Relaxed structures from a DFT study of Na on Sr's site in SrTiO3 (Pm-3m)

They can include metastable forms and reference structures, such as a clean host or a free molecule. Learned potentials proposed many of the starting structures, and made any amorphous part.

A periodic cell (NaO36Sr11Ti12, charge +1), relaxed in r2SCAN with forces of up to 0.15 eV/Å left:
60
Lattice="3.9067 7.8133 3.9067 3.9067 3.9067 -7.8133 -3.9067 7.8133 -3.9067" pbc="T T T"
Ti 1.912 9.96 -9.793
O 1.742 11.73 -9.81
O 2.009 9.664 -7.89
Na 3.88 3.983 -7.781
Sr -0.02 11.784 -7.802
O 1.901 13.677 -7.837
Sr -0.061 7.817 -7.719
Sr 4.006 7.882 -7.68
O 2.069 3.901 -5.858
Ti 2.004 5.867 -5.897
O 3.888 6.011 -5.917
O 1.837 7.826 -5.866
O -0.001 9.882 -5.941
O 2.104 11.737 -5.908
O 5.665 11.707 -5.875
Ti 1.883 13.696 -5.853
O 3.898 13.973 -5.92
O 1.757 15.634 -5.871
O -1.984 7.856 -5.813
O 3.901 9.65 -5.812
Ti -1.851 9.818 -5.833
Ti 2.012 9.764 -5.846
Ti 5.671 13.53 -5.821
O -0.009 13.558 -5.824
O 3.941 17.288 -5.806
Sr 0.106 3.966 -4.059
O 1.986 5.866 -3.925
Sr 3.885 7.821 -3.876
Sr 0.046 7.85 -3.924
O -1.879 9.844 -3.916
O 1.892 9.777 -3.938
O 5.876 9.751 -3.908
Sr 0.032 11.749 -3.902
O 1.987 13.688 -3.911
O 5.681 13.678 -3.92
Sr 3.869 11.682 -3.835
O -0.873 3.303 -1.953
O 1.855 3.92 -1.987
Ti 1.905 5.876 -1.955
O -0.031 6.021 -2.012
O 2.061 7.818 -1.977
Ti -1.938 9.824 -1.97
Ti 5.909 9.757 -1.953
O 3.89 9.888 -1.98
O -1.846 11.728 -1.953
O 1.821 11.719 -2
O -0.025 13.756 -1.999
O -0.093 2.015 -1.906
O -0.033 9.628 -1.929
Ti 1.965 9.777 -1.909
O 3.856 13.641 -1.899
Ti 1.945 13.698 -1.906
Sr -0.044 11.751 -0.059
O 1.903 5.875 -0.006
Sr -0.02 7.802 -0.035
Sr 3.906 7.82 -0.002
O 1.915 9.742 -0.003
O 5.819 9.755 -0.002
O 1.931 13.463 0.051
Ti 2.003 5.873 1.996
